Calculated properties

r2SCAN meta-GGA predicts that the (010) surface of Sr3P4 in Fdd2 (8.6 Å film) has a theoretical band gap of 1.3 eV.
HSEsol predicts that a nanosheet of WMoS4 in Pmmn, #59 (3 layers) has a theoretical band gap of 1.6 eV. Experimentally, WMoS4 (alloy, P63/mmc) has a band gap of 2.2 eV (1 layer, 300 K, scanning tunnelling spectroscopy).
HSE06 hybrid DFT predicts that a nanosheet of MgAl2H8 (magnesium alanate) in P-3m1, #164 (2 layers) has a theoretical band gap of 5.9 eV.
PBEsol+D3 gives a (100)-oriented Cd2ZnS2Se surface in I-4m2, #119 (8.1 Å film) a theoretical band gap of 1.7 eV.
HSEsol predicts that a (100)-oriented Ge4Si surface in C2/m, #12 (17.1 Å film, hydrogen-capped) (remark: doubtful: the cell's symmetry or starting geometry may have kept it from a lower structure) has a theoretical band gap of 1.3 eV. In experiments on bulk Ge0.8Si0.2 (diamond, random alloy, Fd-3m), the band gap is 0.85 eV (300 K).
DFT-LDA predicts that CsCl-type CsI in Pm-3m has a theoretical band gap of 3.7 eV. Experiment gives CsI (Pm-3m) a band gap of 6.0 eV.
optB88-vdW gives ZrSnSe4 in P2/m a theoretical band gap of 0.0 eV.
r2SCAN meta-GGA gives rhombohedral Bi in R-3m a theoretical band gap of 0.0 eV. In experiments on it, the smallest direct gap is 0.01 eV (0 K, L-point gap of a semimetal, indirect band overlap).